Crystal & Space group & observed & Method & Remark & Mean atomic volume [A^3/atom] \\
\hline
ordered SrPtSb$_{0.5}$As$_{1.5}$ & No. 38 & - & GGA-PBEsol & - & 22.9 \\
HfTi$_{2}$O (hafnium titanium oxide) & No. 65 & - & SevenNet-l3i5 (machine-learned potential) & - & 14.7 \\
Co$_{2}$In$_{2}$SnSb (cobalt indium tin antimonide) & No. 8 & - & PET-OMat-S (machine-learned potential) & - & 19.9 \\
Ba3Sr3SnGeO2 & R-3m & - & OFR2 & - & 28.3 \\
Zr$_{6}$Al$_{2}$P (zirconium aluminum phosphide) & No. 189 & - & PET-OMat-S (machine-learned potential) & - & 20.3 \\
SrRh$_{2}$SiAs & No. 107 & - & r²SCAN & - & 18.5 \\
L10 VIr & P4/mmm & volume = 14.00 Å³/atom (diffraction) & GGA-PBEsol & - & 13.5 \\
intermetallic ZrCr$_{2}$Al$_{4}$ & No. 139 & - & SevenNet-l3i5 (machine-learned potential) & - & 15.1 \\
intermetallic FeNi$_{5}$ & No. 123 & - & PET-OMat-S (machine-learned potential) & - & 10.9 \\
GaSe (gallium selenide) & No. 8 & GaSe (P63/mmc): volume = 24.13 Å³/atom (diffraction) & rVV10 & - & 25.6 \\
BaTeS & No. 11 & - & r2SCAN+D3(BJ) & - & 33.2 \\
Cr$_{3}$Ni$_{3}$C$_{2}$N$_{2}$ & No. 8 & - & BEEF-vdW & doubtful & 9.0 \\